First-principles data

InNbO4 (Cmmm) | r²SCAN+D3(BJ) | V/N 12 Å³/atom; vs observed: InNbO4 (P2/c): volume = 11.96 Å³/atom (diffraction)
Ti2Nb4CN5 (P3m1, no. 156) | GGA-PBEsol | V/N 10 Å³/atom
VTi2SiC4 (P3m1), -1% uniaxial strain along [11-20] | HSE12s | V/N 12 Å³/atom
HgAlSe (P-6m2, no. 187) | r²SCAN | V/N 28 Å³/atom
NbAg2 (P6/mmm, no. 191) | MACE-MPA-0 (machine-learned potential) | V/N 18 Å³/atom
LaRu2GeP (I4mm), +2% biaxial strain in the (001) plane | HSE | V/N 18 Å³/atom
AlGa2PSb2 (I-4m2, no. 119) | GGA-PBEsol | V/N 26 Å³/atom
Ag2HgSiS2Se2 (C2, no. 5) | GGA-PBEsol | V/N 23 Å³/atom
IrNi2MgB (P4/mmm, no. 123) | OFR2 | V/N 12 Å³/atom
MoFe3Si2 (P4/mmm), -0.8% uniaxial strain along [001] | MACE-MPA-0 (machine-learned potential) | V/N 11 Å³/atom
WNi2 (Immm, no. 71), biaxially strained by +2% in the (001) plane | GGA-PBEsol | V/N 12 Å³/atom
NaYOsH6 (F-43m, no. 216), under an applied pressure of 4 GPa | r²SCAN | V/N 9 Å³/atom
In2Hf2O7 (C2/m, no. 12) | r²SCAN | V/N 15 Å³/atom
alpha-Sn (Fd-3m, no. 227), biaxially strained by +1% in the (110) plane | mBEEF | V/N 36 Å³/atom; vs observed: unstrained Sn (Fd-3m): volume = 34.19 Å³/atom (diffraction)
In2GaP2As (I-4m2, no. 119), biaxially strained by +3% in the (001) plane | PET-MAD-S 1.6+D3(BJ) (machine-learned potential) | V/N 25 Å³/atom
Cd4Hg2Se2TeS3 (C2, no. 5) | Stillinger-Weber (force field) | V/N 27 Å³/atom
CN (Pnnm, no. 58), uniaxial strain ∥ [010]: +0.5% | GGA-PBEsol | V/N 6 Å³/atom
ordered AlP0.8As0.2 (Imm2, no. 44), under an applied pressure of 8 GPa | GGA-PBEsol | V/N 19 Å³/atom
GaAl2P3 (Imm2, no. 44), uniaxial strain ∥ [100]: -2% | GFN1-xTB (tight binding) | V/N 22 Å³/atom
Ba2PtZnN (P4/mmm) | DFT-LDA | V/N 24 Å³/atom
MgMoIr2 (P4/mmm, no. 123) | GGA-PBEsol | V/N 15 Å³/atom
BaSrBi10 (C2/m) | GGA-PBEsol | V/N 33 Å³/atom
Ba3SrAg4Se6 (Cm, no. 8) | HSE | V/N 28 Å³/atom
PtIn2 (Fm-3m), -1.2% biaxial strain in the (111) plane | DFT-LDA | V/N 21 Å³/atom; vs observed: unstrained PtIn2 (Fm-3m): volume = 21.48 Å³/atom (diffraction)
Na7TaO6 (R3, no. 146) | GGA-PBEsol | V/N 13 Å³/atom
PbZn2Te3 (Imm2) | GAM | V/N 37 Å³/atom
Cs2Na3LiAsP (Pm, no. 6) | SG4 | V/N 31 Å³/atom
BaMoSe4 (I41/a) | GGA-PBEsol | V/N 31 Å³/atom
YCuIn3 (I4mm, no. 107) | r²SCAN | V/N 23 Å³/atom
MgLa2YN (P4/mmm, no. 123) | r²SCAN | V/N 25 Å³/atom
chalcopyrite AgAlSe2 (I-42d, no. 122), uniaxial strain ∥ [100]: -1% | GGA-PBEsol | V/N 24 Å³/atom; vs observed: unstrained AgAlSe2 (I-42d): volume = 23.83 Å³/atom (diffraction)
Ni2Ga2Sn (P-3m1, no. 164), biaxially strained by -4.5% in the (0001) plane | CHGNet 0.3.0 (machine-learned potential) | V/N 16 Å³/atom